Calculated properties

NbB2 (space group P6/mmm) (at 16 gigapascals) was studied in r2SCAN, where its lattice constant a equals 3.056 Å, its lattice constant c equals 3.259 Å, its density equals 7.216 g/cm³, its mean distance to the nearest neighbour equals 1.977 Å and its mean distance from the Nb site to its 12 nearest neighbours equals 2.402 Å. As measured, NbB2 (AlB2 type, P6/mmm) at ambient pressure has a = 3.086, c = 3.306 Å (X-ray diffraction). As measured, NbB2 (hexagonal, P6/mmm) at ambient pressure has a density of 6.97 g/cm³.
Within PBE, bcc In (-1% strain applied along the [111] axis) is found to have a lattice constant a of 3.792 Å, a density of 6.997 g/cm³, a mean distance to the nearest neighbour of 3.253 Å, a shortest distance from In to its first shell of neighbours of 3.253 Å, a longest distance from In to its first shell of neighbours of 3.294 Å and a mean transverse strain of 0.393 %. Experimentally, unstrained In (A6, I4/mmm) has a density of 7.31 g/cm³ (298 K).
Within PBE+U, SrCr3Fe4O12 (space group Im-3) is found to have a lattice constant a of 7.545 Å.
FeNi2Sn7 (space group Fmm2) was studied in PBE, where its lattice constant a equals 9.445 Å, its lattice constant b equals 13.23 Å and its lattice constant c equals 13.16 Å.
WMo2N3 (space group P63/mmc) (at 2.5 gigapascals) was studied in r2SCAN, where its lattice constant a equals 2.843 Å, its lattice constant c equals 17.12 Å, its density equals 11.58 g/cm³, its mean distance to the nearest neighbour equals 2.167 Å, its shortest distance from N to its first shell of neighbours equals 2.166 Å and its longest distance from N to its first shell of neighbours equals 2.190 Å.
Within PBEsol, MoGeSi (space group I4mm) (+2% (001) biaxial strain) is found to have a lattice constant a of 3.311 Å, a lattice constant c of 7.950 Å, a density of 7.496 g/cm³, a mean distance to the nearest neighbour of 2.613 Å, a shortest distance from Si to its first shell of neighbours of 2.596 Å and a longest distance from Si to its first shell of neighbours of 2.717 Å.
polar orthorhombic HfO2 (space group Pca21) (+1.6% (010) biaxial strain) was studied in PBEsol, where its lattice constant a equals 5.288 Å, its lattice constant b equals 4.942 Å, its lattice constant c equals 5.101 Å, its density equals 10.49 g/cm³, its mean distance to the nearest neighbour equals 2.055 Å and its shortest distance from O to its first shell of neighbours equals 2.024 Å. Experiment gives unstrained HfO2 (tetragonal, P42/nmc) a density of 10010 kg/m³, or 10.01 g/cm³.
Within PBEsol, LiCuBi2S6 (space group R3) (+1.2% biaxial strain in the (0001) plane) is found to have a lattice constant a of 6.599 Å, a lattice constant c of 16.87 Å, a density of 5.330 g/cm³, a mean distance to the nearest neighbour of 2.449 Å, a shortest distance from S to its first shell of neighbours of 2.367 Å and a longest distance from S to its first shell of neighbours of 2.781 Å.
Within r2SCAN, Tl6SiGeF14 (space group Cmmm) (+1.2% biaxial strain in the (100) plane) is found to have a lattice constant a of 11.04 Å, a lattice constant b of 11.31 Å, a lattice constant c of 5.977 Å, a density of 7.090 g/cm³, a mean distance to the nearest neighbour of 2.148 Å and a shortest distance from Si to its first shell of neighbours of 1.700 Å.
MoIrGe2 (space group P21) (-0.8% (001) biaxial strain) was studied in r2SCAN, where its lattice constant a equals 4.893 Å, its lattice constant b equals 4.802 Å, its lattice constant c equals 5.166 Å, its density equals 11.86 g/cm³, its mean distance to the nearest neighbour equals 2.472 Å and its shortest distance from Mo to its first shell of neighbours equals 2.499 Å.
ordered W0.5Mo0.5Co3 (space group P-6m2) (+1% strain applied along the [0001] axis) was studied in PBE, where its lattice constant a equals 5.091 Å, its lattice constant c equals 4.128 Å, its density equals 11.35 g/cm³, its mean distance to the nearest neighbour equals 2.494 Å, its shortest distance from Mo to its first shell of neighbours equals 2.546 Å and its longest distance from Mo to its first shell of neighbours equals 2.555 Å.
A sheet of FeCrO4 (uniaxial strain of +1.5% in the sheet plane, transverse to the shortest primitive vector) was studied in PBEsol, where its lattice constant a equals 2.795 Å, its lattice constant b equals 5.000 Å, its mean distance to the nearest neighbour equals 1.878 Å, its height between the outermost atoms equals 1.895 Å, its shortest distance from Fe to its first shell of neighbours equals 1.872 Å and its longest distance from Fe to its first shell of neighbours equals 1.910 Å.
Within PBEsol, ordered Sn0.5Ge0.5 (space group I-4m2) is found to have a lattice constant a of 5.426 Å, a lattice constant c of 3.058 Å, a density of 7.058 g/cm³, a mean distance to the nearest neighbour of 2.819 Å and a shortest distance from Sn to another atom of 2.819 Å.
ordered Sc0.5In0.5N (space group P4/mmm) was studied in PBE, where its lattice constant a equals 3.247 Å, its lattice constant c equals 4.646 Å, its density equals 6.367 g/cm³, its mean distance to the nearest neighbour equals 2.296 Å, its shortest distance from N to its first shell of neighbours equals 2.296 Å and its longest distance from N to its first shell of neighbours equals 2.323 Å.
Within PBE+D3(BJ), NbWS2Se2 (space group P-6m2) is found to have a lattice constant a of 3.273 Å, a lattice constant c of 12.39 Å, a density of 7.207 g/cm³, a mean distance to the nearest neighbour of 2.500 Å, a shortest distance from S to its first shell of neighbours of 2.434 Å and a longest distance from S to its first shell of neighbours of 2.434 Å.
Within PBE, HfNbGe4 (space group F222) (-1.5% biaxial strain in the (001) plane) is found to have a lattice constant a of 5.084 Å, a lattice constant b of 8.700 Å, a lattice constant c of 9.113 Å, a density of 9.260 g/cm³, a mean distance to the nearest neighbour of 2.696 Å and a shortest distance from Ge to its first shell of neighbours of 2.683 Å.
Within PBEsol, MgCd2Mn3Te6 (space group P4/mmm) (at 2 GPa) is found to have a lattice constant a of 4.059 Å, a lattice constant c of 17.39 Å, a density of 6.835 g/cm³, a mean distance to the nearest neighbour of 2.861 Å, a shortest distance from Cd to its first shell of neighbours of 2.871 Å and a longest distance from Cd to its first shell of neighbours of 2.954 Å.
Within PBEsol, trirutile-type MgTa2O6 is found to have a lattice constant a of 4.733 Å, a lattice constant c of 9.187 Å, a density of 7.780 g/cm³ and a mean distance to the nearest neighbour of 1.992 Å. When it is measured, a = 4.719, c = 9.2 Å (tri-rutile, powder, diffraction).
WMo2 (space group Fmmm) (+1% biaxial strain in the (100) plane) was studied in PBE, where its lattice constant a equals 3.148 Å, its lattice constant b equals 4.527 Å, its lattice constant c equals 13.60 Å, its density equals 12.88 g/cm³, its mean distance to the nearest neighbour equals 2.755 Å and its shortest distance from Mo to its first shell of neighbours equals 2.754 Å.
Within PBEsol, Zr4AlSiC2 (space group Pm) (at 20 GPa) is found to have a lattice constant a of 4.921 Å, a lattice constant b of 3.183 Å, a lattice constant c of 7.429 Å, a density of 6.414 g/cm³, a mean distance to the nearest neighbour of 2.255 Å and a mean distance from the Zr site to its first shell of neighbours of 2.291 Å.
Within PBE, Hg2SnSe2Te (space group P3m1) (at 1.5 gigapascals) is found to have a lattice constant a of 4.206 Å, a lattice constant c of 10.22 Å, a density of 8.538 g/cm³, a mean distance to the nearest neighbour of 2.930 Å and a mean distance from the Hg site to its 6 nearest neighbours of 2.956 Å.
GeSi5 (space group C2/m) (-1% strain applied along the [010] axis) was studied in PBEsol, where its lattice constant a equals 20.17 Å, its lattice constant b equals 3.840 Å, its lattice constant c equals 6.721 Å, its density equals 2.886 g/cm³, its mean distance to the nearest neighbour equals 2.355 Å and its shortest distance from Si to its first shell of neighbours equals 2.345 Å.
Within PBE, Sc4TiMn24 (space group I-43m) is found to have a lattice constant a of 8.913 Å.
Within PBEsol, GaGeN2 (space group P63/mmc) is found to have a lattice constant a of 3.114 Å, a lattice constant c of 11.24 Å, a density of 5.995 g/cm³ and a mean distance to the nearest neighbour of 1.856 Å.